Computed values

| crystal | symmetry | system | functional | remark | result | lab value |
|---|---|---|---|---|---|---|
| MgCd5S3Te3 | Pm | ε_biax = +3.6% in the (001) plane | r2SCANh | - | calculated minimum direct energy gap 1.554 eV | - |
| TaGaB4 | Pmmm | - | MACE-MPA-0 (machine-learned potential) | doubtful: it relaxed to a cell whose proportions differ from the given one's by over 8% | volume 9.4 Å³ per atom | - |
| AlInO3 | R3c | ε_biax = +0.8% in the (0001) plane | DFT-PBEsol | - | unit-cell edge length a 5.192 Å; cell length c 13.26 Å; mass density 6.110 g/cm^3; average nearest-neighbor distance 1.944 Å; shortest In–X distance (X in the first shell) 2.114 Å; maximum first-shell In–neighbour separation r_max 2.292 Å | - |
| Ba4FeNiO8 | Pc | - | CHGNet 0.3.0 (machine-learned potential) | - | Hill shear modulus 15.69 GPa; Hill-averaged Young's modulus 42.17 GPa; isotropic Poisson ratio (VRH) 0.344; longitudinal sound velocity v_l (polycrystalline) 3.522 km s⁻¹; transverse elastic wave velocity in the polycrystal 1.717 km s⁻¹; Debye temperature from elastic constants 220.6 K | - |
| Sr2AsNbTe6 | P-3m1 | - | DFT-PBEsol | - | volume 30.6 Å³ per atom | - |
| murashkoite (FeP) | - | - | DFT (LDA) | - | volume 10.8 Å³ per atom | volume 11.80 Å³/atom (diffraction) |
| ScYSi2O7 | C2 | - | DFT-PBE | - | wavenumber of the lowest-lying optical phonon at the Brillouin zone centre (negative if imaginary) 121.5 cm⁻¹ | - |
| MoSSe | P-6m2 | ε_biax = +2.4% in the (0001) plane | PBE+D3(BJ) | - | calculated band gap E_g 0.22 eV | MoSSe (P3m1): band gap 1.96 eV (film, 1 layer, 13 K, scanning tunnelling spectroscopy) |